Computed values

Formula  Symmetry  System  Method  Remark  Result  lab value
roquesite (copper indium sulfide)  -  at the r2SCAN geometry  HISS  -  computed least direct gap 1.69 eV  band gap = 1.53 eV (chalcopyrite, 300 K)
rock-salt lithium fluoride  -  -  PBE0  -  TO phonon at Γ 290 cm⁻¹  zone-centre TO phonon = 305 cm⁻¹ (rock-salt, far-IR reflectance)
LuCo3B2  P6/mmm  -  r2SCAN  -  spin moment of Co 0.58 μB  -
rock-salt calcium telluride  Fm-3m, #225  after r2SCAN+rVV10 structural relaxation  PBE0  -  computed least direct gap 4.19 eV  -
SrCu2O2  I4_1/amd, #141  -  HSE06  -  volume 14.8 Å³ per atom  -
Ba2Cu3O4Cl2  I4/mmm, #139  -  r2SCAN+rVV10  -  longitudinal speed of sound 4.44 km/s; transverse speed of sound 2.36 km/s; Debye temperature 270 K  -
double perovskite Ba2EuSbO6  -  -  PBEsol  -  volume 15.2 Å³ per atom  volume = 15.29 Å³/atom (diffraction)
copper aluminate  Fd-3m, #227  -  PBE+D3  -  spin moment of Cu 0.62 μB  -
full-Heusler Ru2TiSi  -  -  vdW-DF3-opt2  -  volume 13.3 Å³ per atom  -
hexagonal Na3Sb  P63/mmc  -  PBE0  -  computed band gap 1.55 eV  band gap = 1.1 eV (hexagonal, Na3As type, n-type)
Mn5Si3-type Zr5Si3  P63/mcm  on the r2SCAN structure  RPA  -  cohesive energy 6.22 eV per atom  -
BaFeF4  Cmc2_1, #36  -  r2SCAN  -  formation energy -3.29 eV per atom  -
chalcopyrite CdSiAs2  I-42d  on the r2SCAN structure  r2SCAN with spin-orbit coupling  by independent particles and with the shift to HSE06's gap  electronic permittivity 10.7  electronic permittivity = 11.6 (in the basal plane)
Nb5Ga3  I4/mcm, #140  -  BLYP  -  lattice constant a 10.488 Å; lattice constant c 5.155 Å  a = 10.301, c = 5.06 Å (diffraction structure refinement)
NaMnF3  Pnma  -  PBE+D3  -  isotropic shear modulus 25.9 GPa; isotropic Young's modulus 68.2 GPa; isotropic Poisson's ratio 0.319; elastic constant C11 113 GPa; elastic constant C12 43.2 GPa; elastic constant C13 51.4 GPa  -
CsCl-type TmCd  Pm-3m, #221  -  revTPSS  -  longitudinal speed of sound 3.40 km/s; transverse speed of sound 1.83 km/s; Debye temperature 204 K  -